Within GGA-PBE, monoclinic Co2Ni3Cu (Cm, monoclinic) is found to have a mean atomic volume of 11.1 Å³/atom.
In experiments on LuPd3 (Pm-3m), the volume is 16.35 Å³/atom (diffraction). L12 LuPd3 was studied in GGA-PBEsol, where its mean atomic volume equals 16.1 Å³/atom.
Experiment gives CsPbI3 (Pnma) a volume of 44.39 Å³/atom (293 K, diffraction). Within PET-MAD-S 1.6 (machine-learned potential), tetragonal CsPbI3 (P4/mbm, tetragonal) is found to have a mean atomic volume of 49.2 Å³/atom.
In the lab, SiO2 (P43212) shows a volume of 14.27 Å³/atom (diffraction). Within Vashishta (force field), α-cristobalite SiO2 is found to have a mean atomic volume of 13.5 Å³/atom.
Mg2ZnCd5O8 (Pm) was studied in MACE-MPA-0+D3(BJ) (machine-learned potential), where its mean atomic volume equals 14.7 Å³/atom.
Experiment gives HfB2 (P6/mmm) a volume of 9.90 Å³/atom (diffraction). Within PET-MAD-S 1.6 (machine-learned potential), orthorhombic HfB2 (Cmmm, orthorhombic) is found to have a mean atomic volume of 9.8 Å³/atom.
triclinic PdPtSe4O10 (P-1, triclinic) was studied in rVV10, where its mean atomic volume equals 14.8 Å³/atom.
Within GGA-PBE, Ti2MoNiSi4 (Pm) is found to have a mean atomic volume of 14.4 Å³/atom.
Experiment gives MnS2 (Pa-3) a volume of 18.76 Å³/atom (diffraction). Within GGA-PBEsol, cubic MnS2 (Fd-3m, cubic) is found to have a mean atomic volume of 17.1 Å³/atom.
WSSe (Imm2) was studied in PBE+D3(BJ), where its mean atomic volume equals 18.7 Å³/atom.
In the lab, GaN (P63mc) shows a volume of 11.52 Å³/atom (diffraction). alpha-GaN was studied in PET-OMAD-S (machine-learned potential), where its mean atomic volume equals 11.4 Å³/atom.
monoclinic ordered Hf0.5Ti0.5O2 (C2/m, monoclinic) was studied in r2SCAN+rVV10, where its mean atomic volume equals 12.7 Å³/atom.